First-principles data

When ordered Hf0.5Ti0.5O2 (P-4m2, tetragonal) is calculated with PBE (remark: doubtful), the harmonic mean of the directional hole effective masses is 1.155 m_0.

We ran PBE on Ag1 Pt1 (Pmmm, orthorhombic) ((3,3) superlattice) and found that its calculated band-gap energy is 0.00 eV.

When Cu1 Ni1 Rh1 (P3m1, trigonal) is calculated with PBEsol, the crystallographic density D_x is 10.40 g/cm³, the ⟨d_NN⟩ is 2.503 Å, the a-axis lattice constant is 2.589 Å, the c is 6.193 Å and the average distance between Rh and its 12 nearest neighbours is 2.585 Å.

When O6 Pb2 Ru1 Zr1 (R3m, rhombohedral) is calculated with PBE, the calculated band-gap energy is 0.00 eV.

When ordered Ba0.5Sr0.5O2 (Amm2, orthorhombic) ((1,1) superlattice) is calculated with PBEsol, the ΔH_f is -1.91 eV atom⁻¹.

We ran PBEsol on wurtzite GaN (P63mc) and found that its volume is 11.4 Å³ per atom. Measurements on it find a volume of 11.52 Å³/atom (diffraction).

We ran PET-MAD-S 1.6 (machine-learned potential) on As1 Mg3 Sb1 (P2/m, monoclinic) ((1,1) superlattice) and found that its volume is 23.7 Å³ per atom.

When K1 Li2 Na1 Te2 (Pccm, orthorhombic) ((2,2) superlattice) is calculated with PBEsol, the calculated band-gap energy is 2.27 eV.

When RbCaYTe3 (Cmcm) is calculated with PBE, the volume is 40.3 Å³ per atom.

When Zr2MoWN4 (P-6m2) (1 + 1 superlattice) is calculated with PET-MAD-S 1.6 (machine-learned potential), the elastic modulus C44 is 7.40 GPa and the ν_VRH is 0.446.

When ordered InP0.5As0.5 (P-4m2, tetragonal) is calculated with PET-OMAD-S (machine-learned potential), the elastic modulus C44 is 37.69 GPa, the ν_VRH is 0.295, the empirically predicted hardness H_V is 4.239 GPa, the longitudinal sound velocity v_l (polycrystalline) is 4.306 km/s, the polycrystalline transverse sound velocity is 2.323 km/s and the elastic Debye temperature θ_D is 258.1 K.

We ran EAM (force field) on Ag1 Au1 (P4/mmm, tetragonal) ((1,1) superlattice) and found that its volume is 16.8 Å³ per atom.

We ran Stillinger-Weber (force field) on S1 Se2 Te1 Zn4 (Pm, monoclinic) ((1,1) superlattice) and found that its Voigt–Reuss–Hill shear modulus is 33.68 GPa, its Hill Young's modulus E_H is 88.44 GPa and its ω_max(Γ) of the simulation cell is 421.1 cm^-1.

When Ag1 Cu1 In5 Sn1 (P4mm, tetragonal) ((1,1) superlattice) is calculated with WC, the calculated band-gap energy is 0.00 eV.

We ran r²SCAN on Mg3 S1 Se5 Zn3 (Cm, monoclinic) ((1,1) superlattice) and found that its m_e* is 0.17 m_0.

We ran optB88-vdW on Mo1 Nb1 S4 (Cm, monoclinic) and found that its ΔH_f is -1.17 eV atom⁻¹.

When a two-dimensional structure of S2 W1 is calculated with optB88-vdW, the calculated band-gap energy is 1.82 eV.

We ran PBEsol on TaNbN2 (Pmm2) and found that its density of states within about 0.4 eV of the Fermi energy is 0.093 states/eV per atom.

When Mg1 O6 Sn2 Zn1 (Pm, monoclinic) ((1,1) superlattice) is calculated with rigid-ion Morse (force field) (remark: doubtful: it relaxed to a cell whose proportions differ from the given one's by over 8%), the volume is 12.0 Å³ per atom.

When a two-dimensional structure of Ga1 Te1 (two monolayers stacked with a 180° twist, tellurium above tellurium) is calculated with PBE+D3, the conduction band minimum below the vacuum level is 3.89 eV.

When O3 W1 (P4/nmm, tetragonal) is calculated with PBE, the volume is 14.3 Å³ per atom. Measurements on it find a volume of 13.83 Å³/atom (diffraction).

When orthorhombic SiS2 is calculated with r2SCAN+D3(BJ), the harmonic mean of the directional hole effective masses is 1.554 m_0.

When Al2 In2 N1 P1 Sb2 (P3m1, trigonal) ((1,1) superlattice) is calculated with MACE-MPA-0 (machine-learned potential), the Voigt–Reuss–Hill shear modulus is 21.22 GPa, the Hill Young's modulus E_H is 56.91 GPa, the elastic modulus C11 is 86.16 GPa, the elastic modulus C12 is 48.33 GPa, the elastic modulus C13 is 39.71 GPa and the elastic modulus C33 is 111.0 GPa.

When As1 B1 In1 N1 (R3m, rhombohedral) is calculated with r²SCAN, the density of states within about 0.4 eV of the Fermi energy is 0.030 states/eV per atom.

We ran optB86b-vdW on Co4 Ru1 (C2/m, monoclinic) and found that its net magnetization is 0.93 μB/atom.

When CuAu-ordered GaAs0.5P0.5 is calculated with PET-OMAD-S (machine-learned potential), the volume is 21.4 Å³ per atom.

When a two-dimensional structure of Bi2 S3 (bilayer, 0° twist, S atop Bi) is calculated with HSE06+D3(BJ), the calculated direct gap E_g,dir is 1.422 eV.

When ordered In0.5Ga0.5Sb (P3m1, trigonal) ((4,4) superlattice) is calculated with PBEsol, the ΔH_f is -0.07 eV atom⁻¹.

We ran MACE-MPA-0 (machine-learned potential) on Cd1 Mg2 O4 Zn1 (P-4m2, tetragonal) ((1,1) superlattice) and found that its elastic modulus C44 is 51.14 GPa, its ν_VRH is 0.348, its longitudinal sound velocity v_l (polycrystalline) is 5.787 km/s, its polycrystalline transverse sound velocity is 2.795 km/s and its elastic Debye temperature θ_D is 394.8 K.

We ran LDA on a two-dimensional structure of S2 V1 (bilayer, 180° twist, S on top of V) and found that its density of states within about 0.2 eV of the Fermi energy is 0.959 states/eV per atom, its largest local spin magnetic moment μ_spin is 0.000 Bohr magnetons and its spin polarization ratio near the Fermi energy is -8.46 %.

When Bi1 Li1 Mg1 (P4/nmm, tetragonal) is calculated with PBEsol, the ΔH_f is -0.40 eV atom⁻¹.

When NiPtFe2 (P4/mmm) (4 + 4 superlattice) is calculated with EAM (force field) (remark: doubtful: it relaxed to a cell whose proportions differ from the given one's by over 8%), the volume is 12.0 Å³ per atom.